Simulation summary

formula  symmetry  case  functional  remark  result  experiment
TaNiAl<sub>2</sub>  No. 123  -  HSE  -  computed E<sub>gap</sub> 0.0 eV  -
CdBeZn<sub>2</sub>S<sub>4</sub>  No. 156  -  DFT-LDA  -  formation energy from the elements -0.9 eV atom⁻¹  -
LuAlBr2Cl4  P1  -  PET-OMat-S+D3(BJ) (machine-learned potential)  -  Hill-averaged shear modulus G<sub>H</sub> 8.27 GPa; aggregate Young's modulus Y (VRH) 21.33 GPa; frequency of the highest optical mode at Γ in the computed cell 348.9 cm-1; ΔE<sub>mix</sub> vs. C2 LuAlCl<sub>6</sub> and C2 LuAlBr<sub>6</sub> 1.874 meV per atom; Poisson's ratio ν<sub>H</sub> in the Hill approximation 0.289  -
AlPSe<sub>3</sub>  No. 12  -  HSE06+D3(BJ)  -  formation energy from the elements -0.4 eV atom⁻¹  -
VHfTaC<sub>3</sub>  No. 44  -  HSE  -  formation energy from the elements -0.7 eV atom⁻¹  -
α-PbO2-type GeO<sub>2</sub>  -  -  AM05  -  volume per atom 9 Å^3/atom  GeO2 (P42/mnm): volume = 9.26 Å³/atom (diffraction)
CsICl<sub>2</sub>  No. 194  -  HSE  -  computed direct gap E<sub>g</sub>,dir 3.603 eV  -
Ti4IrAu  P4/mmm  -  r²SCAN  -  computed E<sub>gap</sub> 0.0 eV  -
Ba2Pd3P  Pmm2  -  HSE  doubtful: it includes the strain energy of another functional's geometry  formation energy from the elements -0.8 eV atom⁻¹  -
Zr<sub>3</sub>Sc<sub>3</sub>Ru<sub>2</sub>Pd<sub>4</sub>  No. 139  +1.6% isotropic strain within the (110) plane  GGA-PBEsol  -  lowest optical phonon frequency at Γ (imaginary shown as negative) 69.07 cm-1  -
Be<sub>2</sub>Zn<sub>3</sub>CdSe<sub>4</sub>Te<sub>2</sub>  No. 1  -  DFT-LDA  doubtful: it includes the strain energy of another functional's geometry  formation energy from the elements -0.5 eV atom⁻¹  -
ScSeCl  No. 59  -  PET-OMat-S+D3(BJ) (machine-learned potential)  -  frequency of the highest optical mode at Γ in the computed cell 319.6 cm-1  -
MgPtZn  No. 6  -  GGA-PBEsol  -  lowest optical phonon frequency at Γ (imaginary shown as negative) 78.42 cm-1; λ<sub>ep</sub> 0.342; electron mean free path at 300 K 11.04 nm  -
Tl<sub>3</sub>In<sub>2</sub>P<sub>3</sub>S<sub>3</sub>  No. 25  -  GGA-PBEsol  -  volume per atom 27 Å^3/atom  -
TiRuAu<sub>2</sub>  No. 123  -  HSE  -  formation energy from the elements -0.3 eV atom⁻¹  -
MgCd<sub>3</sub>SeTe<sub>3</sub>  No. 156  uniaxial [11-20] strain of -0.75%  GGA-PBEsol  -  E<sub>strained</sub> − E<sub>unstrained</sub> 0.216 meV per atom; uniaxial tensile stress (negative in compression) -0.284 GPa  -